According to DFT-PBEsol, macedonite (lead(II) titanate) has an atomic volume of 12.6 Å^3/atom. Experimentally, it has a volume of 12.68 Å³/atom (298 K, diffraction).
At the MACE-MPA-0 (machine-learned potential) level, IrPtW$_6$ (P4/mmm) shows an atomic volume of 15.6 Å^3/atom.
According to DFT-PBE, O$_6$RuSnSr$_2$ (I4/m) (remark: not the ground state) has an atomic volume of 13.2 Å^3/atom.
At the DFT-PBEsol level, ordered GaP$_{0.8}$As$_{0.2}$ (R3m) shows an atomic volume of 20.6 Å^3/atom.
According to AM05, ordered Hf$_{0.5}$Ti$_{0.5}$O$_2$ (Pmc2$_1$) (ε$_{biax}$ = +1.5% in the (100) plane) has an atomic volume of 18.8 Å^3/atom.
At the DFT (r2SCAN) level, CNbTa (P3m1) (ε$_{biax}$ = +3% in the (10$\bar{1}$0) plane) shows an atomic volume of 14.5 Å^3/atom.
According to rev-vdW-DF2, rock-salt zinc monosulfide (Fm$\bar{3}$m) has an atomic volume of 16.4 Å^3/atom. In the lab, ZnS (10-layer polytype, P63mc) shows a volume of 19.76 Å³/atom (diffraction).
According to DFT-PBEsol, Fe2P-type Pt2Ge (P-62m) has an atomic volume of 15.2 Å^3/atom.
According to DFT (LDA), alpha-cobalt metal (P6$_3$/mmc) has an atomic volume of 10.0 Å^3/atom. When it is measured, the volume is 11.07 Å³/atom (diffraction).
At the DFT-PBEsol level, ordered In$_{0.75}$Ga$_{0.25}$P$_{0.5}$As$_{0.5}$ (Cm) (under uniaxial strain of -0.5% in the [010] direction) shows an atomic volume of 25.3 Å^3/atom.
At the PET-OMAD-S (machine-learned potential) level, ordered Hg$_{0.5}$Zn$_{0.5}$Ga$_2$S$_4$ (C2) (P = 1.5 GPa) shows an atomic volume of 20.3 Å^3/atom.
According to PET-OMAD-S (machine-learned potential), elemental sulfur (Pm$\bar{3}$m) has an atomic volume of 16.2 Å^3/atom. When S (Fddd) is measured, the volume is 25.76 Å³/atom (298 K, diffraction).
At the rigid-ion Morse (force field) level, SnGe2SiO8 (C2) (-3% biaxial strain in the (100) plane) shows an atomic volume of 18.9 Å^3/atom.
At the SevenNet-0 (machine-learned potential) level, cobalt monosilicide (Fm$\bar{3}$m) shows an atomic volume of 12.1 Å^3/atom.
According to SevenNet-0 (machine-learned potential), Li$_5$NbO$_5$ (C2/m) has an atomic volume of 10.1 Å^3/atom.
According to DFT (LDA), MnSnBi (Fmmm) (-0.75% biaxial strain in the (010) plane) has an atomic volume of 20.8 Å^3/atom.
At the PET-OMat-S (machine-learned potential) level, FeNiPdPt (Pmmm) (ε$_{biax}$ = +2.4% in the (100) plane) shows an atomic volume of 13.8 Å^3/atom.
According to CHGNet 0.3.0+D3(BJ) (machine-learned potential), ordered In$_{0.5}$Al$_{0.5}$N (P3m1) (under uniaxial strain of +1.5% in the [0001] direction) has an atomic volume of 13.0 Å^3/atom.
According to DFT-PBEsol, HfN$_3$TiV (P$\bar{3}$m1) (P$\bar{3}$m1 configuration, 33% heteroatomic pairs) has an atomic volume of 9.7 Å^3/atom.
At the rigid-ion Morse (force field) level, ordered Ba$_{0.5}$Ca$_{0.5}$ZrO$_3$ (P4/mmm) (P = 12 GPa) shows an atomic volume of 13.6 Å^3/atom.
At the DFT-PBEsol level, AsGaIn$_2$P$_2$ (Imm2) shows an atomic volume of 24.4 Å^3/atom.
At the RPBE level, spinel LiTi2O4 (Fd-3m) (-0.75% biaxial strain in the (001) plane) shows an atomic volume of 11.0 Å^3/atom. In experiments on unstrained LiTi2O4 (Fd-3m), the volume is 10.55 Å³/atom (diffraction).
According to DFT-PBEsol, lutetium sesquioxide (R3m) has an atomic volume of 14.0 Å^3/atom. In the lab, Lu2O3 (I213) shows a volume of 13.94 Å³/atom (diffraction).
At the DFT-PBE level, Ba$_2$O$_6$SnTi (Fm$\bar{3}$m) shows an atomic volume of 13.8 Å^3/atom.